First-principles data

When orthorhombic Co3Ga2Ge (space group #65) is calculated with DFT-LDA, the V/N is 11.3 A^3/atom.
When rhombohedral MgSc2SiO6 (space group #148) is calculated with HSE06 hybrid DFT (remark: doubtful), the hole conductivity effective mass (directional harmonic mean) is 1.053 m₀.
We ran PET-OMat-S (machine-learned potential) on Ta2Al3Co3 (space group C222) (remark: doubtful: the cell and its end members may not have kept one structure) and found that its E_mix (ref. TaAl3 and TaCo3, both I4/mmm) is 72.92 meV/atom.
We ran HISS+SOC on tetragonal SnMgSSe (space group #115) and found that its calculated E_gap is 0.88 eV.
We ran optB86b-vdW on tetragonal AgIn3As2Te2 (space group #115) (remark: doubtful: it includes the strain energy of another functional's geometry) and found that its E_form is -0.18 eV/atom.
We ran MACE-MPA-0 (machine-learned potential) on tetragonal WMnCoGa (space group #139) and found that its compression modulus is 156 GPa.
When rhombohedral Mg2AsSbO6 (space group #148) is calculated with r2SCAN+D3(BJ), the E_form is -1.92 eV/atom.
We ran EAM (force field) on tetragonal AgCuAl6 (space group #123) and found that its modulus of rigidity (Hill average) is 35.07 GPa, its Young's modulus (Voigt–Reuss–Hill average) is 94.54 GPa, its elastic stiffness coefficient c11 is 152.0 GPa, its elastic stiffness coefficient c12 is 69.92 GPa, its elastic stiffness coefficient c13 is 86.94 GPa and its elastic stiffness coefficient c33 is 140.8 GPa.
We ran HSE06 hybrid DFT on BaRh2P2 (space group I4/mmm) and found that its calculated E_gap is 0.00 eV. Experimentally, it has a band gap of 0 eV (a metal, no gap).
We ran PET-OMat-S+D3(BJ) (machine-learned potential) on hexagonal chromium diarsenide (space group #187) and found that its E_form is -0.03 eV/atom.
We ran DFT (PBEsol) on tetragonal HfCuSi2 (space group #129) (ε_biax = -1.2% in the (001) plane) and found that its V/N is 14.6 A^3/atom.
When tetragonal Ba4Hf3O10 (space group #139) (+0.75% [100]/[001] shear strain) is calculated with r2SCAN meta-GGA, the calculated direct band gap is 4.269 eV.